Simulation summary

r²SCAN predicts that orthorhombic TiHfAl4O10 (space group Amm2, No. 38) (+2.4% biaxial strain in the (001) plane) has a reciprocal of the direction-averaged inverse hole effective mass of 1.170 mₑ.
LDA predicts that WVS2Se2 (space group P3m1) has a net magnetic moment μ of 0.04 μB per atom.
PBEsol predicts that tetragonal Zn2NaGe2 (space group I4/mmm, No. 139) (-1% uniaxial strain along [001]) (remark: without LO-TO splitting) has a top zone-centre optical mode of 257 1/cm.
r2SCAN+rVV10 predicts that rhombohedral MgSnSTe (space group R3m, No. 160) (-0.5% biaxial strain in the (0001) plane) has a calculated lowest direct bandgap of 1.143 eV.
LDA predicts that monoclinic SnCuIn2 (space group Pm, No. 6) has a density of states within about 0.2 eV of the Fermi energy of 0.368 states/eV per atom and an average Fermi velocity of 8.854 10⁵ m/s.
PET-OMAD-S (machine-learned potential) gives hexagonal WSeTe (space group P63mc, No. 186) (remark: doubtful: it includes the strain energy of another functional's geometry) a ΔHf of -0.29 eV atom⁻¹.
GFN1-xTB (tight binding) gives orthorhombic SiGe (space group Ama2, No. 40) (-2% uniaxial strain along [010]) (remark: without LO-TO splitting) a top zone-centre optical mode of 436 1/cm. Experiment gives Si0.5Ge0.5 (diamond-type random alloy, Fd-3m) a highest zone-centre phonon of 490 cm⁻¹ (film, 300 K, Raman scattering).
r²SCAN predicts that rhombohedral Co2OS (space group R-3m, No. 166) (no spin) (remark: doubtful) has a density of states within about 0.4 eV of the Fermi energy of 0.785 states/eV per atom.
SCAN predicts that RuSi2 (space group Fm-3m) has a wavenumber of the lowest-lying optical phonon at the Brillouin zone centre (negative if imaginary) of 271.2 1/cm.
PBEsol predicts that orthorhombic PdSi (space group Pmmn, No. 59) has a B0 of 175 GPa.
r²SCAN predicts that rhombohedral V2In3As3 (space group R32, No. 155) has a density of states within about 0.2 eV of the Fermi energy of 0.399 states/eV per atom, a spin polarization near EF of 27.48 % and a largest on-site spin moment of 2.166 Bohr magnetons.
PBE gives SiCO4 (space group C2221) (at 15 GPa) an average volume per atom of 8.8 Å^3/atom.